1. orthorhombic Al1 H3 S3 (P2$_1$2$_1$2$_1$): PBE+D3(BJ) calculated lowest direct bandgap 2.855 eV
2. BeZnS2 (P3m1): MACE-MPA-0 (machine-learned potential) modulus of rigidity (Hill average) 39.08 GPa, E$_{Hill}$ 100.7 GPa, elastic constant C$_{11}$ 128.9 GPa, elastic constant C$_{12}$ 53.54 GPa, elastic constant C$_{13}$ 42.70 GPa, elastic constant C$_{33}$ 183.5 GPa
3. orthorhombic Pt2 Si1 (Pnma): BLYP density of states N(E) averaged over approximately E$_F$ ± 0.4 eV 0.152 states/eV per atom
4. orthorhombic MnP, ε = +3% along [010], all other strain components zero: PET-OMat-S (machine-learned potential) E$_{strained}$ − E$_{unstrained}$ 7.800 meV per atom, axial stress under uniaxial loading (tensile positive) 6.768 GPa
5. trigonal C1 Ge1 (P3m1), ε$_{biax}$ = -1.5% in the (0001) plane: DFT (PBEsol) atomic volume 11.6 A^3/atom
6. trigonal Mg3 S2 Se1 (P$\bar{3}$m1), ε$_{biax}$ = +2% in the (11$\bar{2}$0) plane: HSE06@PBE calculated bandgap energy 2.78 eV
7. In3BN4 (Pm): GW (G0W0@PBE) calculated bandgap energy 0.59 eV
8. tetragonal Ca1 O6 Sr1 Ti2 (I$\bar{4}$2m), ε$_{biax}$ = -0.8% in the (001) plane: DFT-LDA (remark: doubtful) reciprocal of the direction-averaged inverse hole effective mass 1.231 mₑ
9. SrSnPb2 (P4/mmm), at 0.5 GPa: PW91 (remark: doubtful) density of states N(E) averaged over approximately E$_F$ ± 0.2 eV 0.400 states/eV per atom, mean Fermi speed 4.688 10⁵ m/s
10. orthorhombic TiNiSi: DFT (PBEsol) atomic volume 12.8 A^3/atom [expt.: volume 13.19 Å³/atom (diffraction)]
11. PbSrNb2O6 (P4/mmm), +1.2% biaxial strain in the (001) plane: r2SCAN meta-GGA density of states N(E) averaged over approximately E$_F$ ± 0.2 eV 0.311 states/eV per atom, E$_{strained}$ − E$_{unstrained}$ 4.154 meV per atom, mean in-plane stress σ$_∥$ (positive = tensile) 4.252 GPa
12. orthorhombic Ge1 O4 Ti1 (Cmmm): r2SCAN meta-GGA heat of formation -2.56 eV/atom
13. Sc2PbSnO6 (P4/mmm): SevenNet-0 (machine-learned potential) atomic volume 13.7 A^3/atom
14. cubic Cu1 W2 (Fm$\bar{3}$m): DFT (PBE) density of states N(E) averaged over approximately E$_F$ ± 0.2 eV 0.877 states/eV per atom, mean Fermi speed 4.452 10⁵ m/s
15. FeTeSe (Pmn21), +2% biaxial strain in the (001) plane: PET-OMat-S (machine-learned potential) atomic volume 19.5 A^3/atom
16. trigonal Mo2 N4 W1 Zr1 (P$\bar{3}$m1), ε$_{biax}$ = -0.5% in the (11$\bar{2}$0) plane: DFT (PBE) atomic volume 10.5 A^3/atom
17. hexagonal N5 V2 W3 (P$\bar{6}$m2): PET-OMat-S (machine-learned potential) atomic volume 9.7 A^3/atom
18. rhombohedral Cd1 Ge1 P1 Sb1 (R3m): PET-OMAD-S (machine-learned potential) atomic volume 26.6 A^3/atom
19. tetragonal Co2 Mn1 Pd1 (P4mm): DFT (PBE) magnetic moment per atom 1.75 μB/atom
20. trigonal Ge1 Se2 (P3$_2$21): PBE+D3(BJ) electron band mass 0.45 mₑ
21. trigonal Al1 Ga5 P6 (P3m1), ε$_{biax}$ = -0.5% in the (0001) plane: GFN1-xTB (tight binding) E$_{strained}$ − E$_{unstrained}$ 0.558 meV per atom, mean in-plane stress σ$_∥$ (positive = tensile) -0.803 GPa
22. rhombohedral Cl3 Cs1 Mn1 (R$\bar{3}$m), uniaxial strain ∥ [1$\bar{1}$00]: -1.5%: DFT (PBE) (remark: not the ground state) magnetic moment per atom 1.00 μB/atom
23. Nb1 S1 Se1, two-dimensional structure, +0.5% in-plane biaxial strain: DFT (PBE) calculated bandgap energy 0.00 eV
24. Ba2ScTaO6 (P4/mmm), +1.5% uniaxial strain along [100]: HSE06 hybrid DFT calculated bandgap energy 2.37 eV [expt.: unstrained Ba2ScTaO6 (Fm-3m): band gap 4.66 eV (powder, diffuse reflectance)]